DFT results

DFT-LDA gives a two-dimensional (2D) nanosheet of orthorhombic Sb2S2BrI [Pmn21, #31] (1 layer) an electron affinity (EA) of 4.20 eV. PBE+D3(BJ) gives a sheet of gamma-InSe [R3m] (2 layers) an electron affinity (EA) of 4.60 eV. Experiment gives InSe (layered, R3m) an electron affinity of 4.45 eV (few layers). HSE06@PBE predicts that corundum-type Ga2O3(0001) (4.5 Å film) has an electron affinity (EA) of 3.35 eV. Experimentally, Ga2O3 (C2/m) has an electron affinity of 4 eV (approximate). HSE06@PBE predicts that α-quartz GeO2(0001) [P3221, #154] (5.8 Å film) has an electron affinity (EA) of 5.82 eV. rVV10 gives a two-dimensional (2D) nanosheet of orthorhombic MoSeTe [Pnma, #62] (2 layers) an electron affinity (EA) of 4.10 eV. r2SCAN+rVV10 gives α-Sn(111) (3.8 Å film, hydrogen-capped) an electron affinity (EA) of 4.21 eV. DFT-LDA gives a sheet of SnO [Pnma] (3 layers) an electron affinity (EA) of 3.47 eV. In experiments on SnO (P4/nmm), the electron affinity is 3.8 eV (printed film about 4 nm thick, UPS). DFT (PBEsol) gives a (110)-oriented slab of zirconium tin sulfide (ZrSnS4) (about 8 Å thick ({100} on the underlying cubic axes), with Se for the outermost S) an electron affinity (EA) of 5.33 eV. DFT (PBEsol) gives a sheet of GeCrTe3 an electron affinity (EA) of 4.69 eV. HSE03 gives a two-dimensional (2D) nanosheet of In2Ga4SeS5 an electron affinity (EA) of 4.06 eV. PBEsol+D3 gives orthorhombic CuBiSCl2(100) [Cmcm, #63] (6.0 Å film) an electron affinity (EA) of 4.55 eV. HSE06 hybrid DFT gives wurtzite AlN(11-20) [P63mc, #186] (11.0 Å film) an electron affinity (EA) of 2.46 eV. In experiments on AlN (P63mc), the electron affinity is 1.9 eV. r2SCAN+D3(BJ) gives the (100) surface of tetragonal gallium aluminum phosphide (GaAl2P3) [I-4m2, #119] (7.8 Å film) an electron affinity (EA) of 4.23 eV. DFT (PBEsol) gives a sheet of In12TeSe10S an electron affinity (EA) of 4.27 eV. RPBE predicts that a two-dimensional (2D) nanosheet of zirconium selenide (ZrSe2) has an electron affinity (EA) of 4.95 eV. DFT (PBE) predicts that the (100) surface of orthorhombic barium phosphide (Ba5P4) [Pnma, #62] (8.3 Å film) has an electron affinity (EA) of 1.55 eV.